DFT results

[PET-MAD-S 1.6 (machine-learned potential)] AlZrZn2 (P4/mmm) (remark: doubtful: it relaxed to a cell whose proportions differ from the given one's by over 8%): volume per atom = 16.6 Å³/atom
[r²SCAN] Sc3RuRh2Ga3 (P-62m): basal-plane resistivity due to electron-phonon scattering at 300 K = 86.29 μΩ-cm, phonon-limited resistivity along the c axis at 300 K = 42.59 μΩ-cm, λ = 0.705, electron mean free path at 300 K = 2.934 nm
[r²SCAN] La6ZnGaIn4 (I4/mmm): density of states within about 0.4 eV of the Fermi energy = 0.674 states/eV per atom, largest normal-mode wavenumber at the simulation cell's Brillouin-zone center = 154.2 1/cm, mixing enthalpy with respect to P4/mmm La3ZnIn2 and P4/mmm La3GaIn2 = -6.538 meV atom⁻¹
[GGA-PBEsol] zinc-blende boron phosphide (F-43m) (remark: without LO-TO splitting): highest optical phonon frequency at Γ = 810 1/cm [lab value: highest zone-centre phonon = 794 cm⁻¹ (zinc blende, 300 K, Raman scattering)]